DFT results

When NaCl-type CdS is calculated with r2SCAN meta-GGA, the computed E_gap is 0.74 eV. In the lab, CdS (P63mc) shows a band gap of 2.42 eV. When a (20-21) slab of WC-type NbN is calculated with DFT (PBEsol), the E_surf is 2.99 J m⁻². We ran BEEF-vdW on La2Ni2Zn in Immm and found that its magnetic moment is 0.00 μB per atom. When orthorhombic Sr2CaAlO4F in Ima2, no. 46 is calculated with DD-r2SCANH with spin-orbit coupling, the computed E_gap is 7.90 eV.